Formula  Space group  Case  Method  Remark  Result  experiment
c-Zr3N4  -  (110)-plane biaxial strain: -0.5%  PET-OMat-S (machine-learned potential)  -  volume 11 A^3/atom  unstrained Zr3N4 (I-43d): volume 10.94 Å³/atom (diffraction)
Al4Ru  P-6m2, #187  -  HSEsol  -  calculated bandgap energy 0.0 eV  -
ordered Ba0.25Ca0.75O  Pm-3m, #221  -  PBEsol+D3(BJ)  doubtful: it includes the strain energy of another functional's geometry  ΔE_mix vs. Fm-3m BaO and Fm-3m CaO 191.0 meV atom⁻¹  -
Nb3V2N5  P-6m2, #187  -  WC  doubtful: it includes the strain energy of another functional's geometry  enthalpy of formation -1.5 eV/atom  -
inverse Heusler CoFe2Si  -  biaxially strained by +1.5% in the (001) plane, cell otherwise fixed  HISS  doubtful: the run may have ended in a false, metastable or unconverged electronic or spin state; without LO-TO splitting  maximum zone-center phonon frequency (no LO-TO splitting) 299 cm-1  -
Cu2Ti3  I4/mmm, #139  -  DFT-PBEsol  -  D(E) averaged from about 0.2 eV below to about 0.2 eV above EF 1.071 states/eV per atom; GH 56.77 GPa; modulus of elasticity (Hill average) 149.6 GPa; elastic constant C11 185.8 GPa; elastic constant C12 108.9 GPa; elastic constant C13 117.2 GPa  -
AgNaCdSiS4  I-4  -  DFT-r2SCAN  -  lowest zone-centre optic mode frequency (negative when imaginary) 42.32 cm-1; mean electronic dielectric constant ε∞ 4.836; n∞ (orientational average) 2.199; ne − no -0.029  -
Mg2Ti  P6/mmm, #191  -  MACE-MPA-0 (machine-learned potential)  -  lowest zone-centre optic mode frequency (negative when imaginary) -32.71 cm-1  -
chalcopyrite GaCuS2  -  (001)-plane biaxial strain: -1.5%  optB88-vdW+U  -  calculated minimum vertical band gap 1.402 eV  unstrained GaCuS2 (I-42d): band gap 2.4 eV
BiOsBa2O6  R-3, #148  uniaxially strained by -0.75% along [1-100]  DFT-HSE06  not the ground state  lattice parameter c 14.72 Å; theoretical density 8.362 g/cc; average distance from each atom to its closest neighbor 2.157 Å; shortest bond length from Ba to its first coordination sphere 2.752 Å; longest Ba–neighbour distance in the first coordination sphere 3.056 Å  -
Pt3Rb2Te4  Fmmm, #69  -  DFT-HSE06  -  calculated minimum vertical band gap 1.763 eV  -
half-Heusler NbIrGe  F-43m  -  DFT-r2SCAN  -  volume 18 A^3/atom  NbIrGe (Pnma): volume 15.52 Å³/atom (diffraction)
La2AsTe  R-3m  +1% biaxial strain in the (11-20) plane, other dimensions held  DFT-r2SCAN  -  lowest zone-centre optic mode frequency (negative when imaginary) 92.63 cm-1  -
Ca3SiO5  P-43m, #215  -  DFT-HSE06  -  volume 14 A^3/atom  Ca3SiO5 (Cm): volume 13.36 Å³/atom (diffraction)
Ba4SeS3I4  C2  -  DFT-PBEsol  doubtful  electron effective mass m* 0.70 m0  -
AlPd5Ge  P4/mmm, #123  at the lattice parameters of Pd5SnGe  DFT-r2SCAN  -  average distance from each atom to its closest neighbor 2.613 Å; avg. NN distance at the Al site (12 neighbors) 2.803 Å  -
ordered Cd0.25Zn0.75O  P-4m2, #115  uniaxially strained by -0.5% along [001]  DFT-HSE06  -  volume 13 A^3/atom  -
AgCuB2S4  I-4, #82  -  r²SCAN+D4  -  calculated bandgap energy 2.1 eV  -
K2CsBr3  Immm, #71  -  mBEEF  -  hole effective mass mh* harmonically averaged over directions 1.817 m0; E − E(P-3m1) 10.54 meV atom⁻¹  -
Cu4In3LaO8  R-3m, #166  -  vdW-DF  -  electron effective mass m* 0.61 m0  -
Cs3RbSe2  P-4m2  -  DFT-PBEsol  without LO-TO splitting  maximum zone-center phonon frequency (no LO-TO splitting) 106 cm-1  -
ordered SnS0.5Se0.25Te0.25  P4mm, #99  at the lattice parameters of Pb4S2SeTe  DFT-r2SCAN  -  average distance from each atom to its closest neighbor 2.758 Å; avg. NN distance at the Sn site (6 neighbors) 3.124 Å  -
GaPtZrLi  F-43m, #216  biaxially strained by +4.5% in the (001) plane, cell otherwise fixed  DFT-HSE06  -  calculated minimum vertical band gap 2.001 eV  -
CdNaRbF6  P312, #149  shear strain of +3% between the [11-20] and [0001] directions  DFT-PBEsol  without LO-TO splitting  maximum zone-center phonon frequency (no LO-TO splitting) 447 cm-1  -
orthorhombic ZnAs  -  uniaxially strained by -2.4% along [010]  DFT-r2SCAN  without LO-TO splitting  maximum zone-center phonon frequency (no LO-TO splitting) 262 cm-1  -
Mg3BN3  P4/mmm, #123  -  r²SCANh  -  calculated bandgap energy 1.3 eV  -
Al2NiTi  Cmcm, #63  at the lattice parameters of ScNiAl2  r²SCAN+rVV10  -  calculated bandgap energy 0.0 eV  -
Au6PdCd  I4/mmm, #139  under 4 GPa pressure  DFT-PBEsol  -  lowest zone-centre optic mode frequency (negative when imaginary) 59.41 cm-1  -
Zn2CdSeTe2  P2, #3  uniaxially strained by +1.2% along [010]  DFT-PBEsol  without LO-TO splitting  maximum zone-center phonon frequency (no LO-TO splitting) 200 cm-1  -
Ga2CoRh3  P-3m1, #164  -  DFT-HSE06  -  volume 13 A^3/atom  -
Ti2GeSi2  Immm, #71  at the lattice parameters of Ti2PtSi2  DFT-HSE06  -  D(E) averaged from about 0.2 eV below to about 0.2 eV above EF 0.542 states/eV per atom  -
ZnLiNaSe2  P3m1, #156  -  DFT (LDA)  -  volume 20 A^3/atom  -